Calculated properties

Calculations on tetragonal Pt₅Cu₃ (space group P4/mmm) with EAM (force field) (remark: without LO-TO splitting) yield a highest phonon wavenumber at q = 0 (without LO–TO splitting) of 229 cm⁻¹. Measurements on unstrained AgGaS2 (I-42d) find a volume of 21.30 Å³/atom (diffraction). With PBEsol, we obtain for chalcopyrite AgGaS₂ (space group I4̄2d) (+0.8% equibiaxial strain in (100)) an average volume per atom of 21.0 Å^3/atom.